fluorite-type CoSi2 (Fm-3m) / PET-OMat-S (machine-learned potential) / atomic volume: 13 Å³ per atom [measured: volume = 12.87 Å³/atom (diffraction)]
Hf₂GeSiO₈ (No. 44) / GGA-PBE / electron effective mass m*: 0.40 mₑ
Cd2Zn3S3Se2 (R3m) / MACE-MPA-0 (machine-learned potential) / formation energy per atom: -0.7 eV per atom
GeSi₅N₈ (No. 6), biaxial ε∥ = +0.75%, (001) plane / GGA-PBE / cell parameter a: 7.773 angstrom / b lattice parameter: 2.977 angstrom / cell parameter along the c axis: 7.724 angstrom / density: 3.490 g cm⁻³ / avg. NN distance rNN: 1.753 angstrom / minimum first-shell distance around Si: 1.725 angstrom
NiAg₂ (No. 71) / PET-OMat-S (machine-learned potential) / Hill-averaged shear modulus GH: 31.86 GPa / polycrystalline Young's modulus (Hill): 87.44 GPa / VRH Poisson's ratio: 0.372 / vL (polycrystal): 3.973 km/s / transverse sound velocity vt of the polycrystalline aggregate: 1.793 km/s / ΘD (elastic): 242.3 K
thiospinel CuV₂S₄ / HSE03 / calculated band gap: 0.0 eV [measured: band gap = 0 eV (spinel, a metal, no gap)]
Al2AsSb (P3m1), +2% uniaxial strain along [0001] / r²SCAN / electron effective mass m*: 0.11 mₑ
B20 cobalt monosilicide (No. 198) / GGA-PBE / atomic volume: 11 Å³ per atom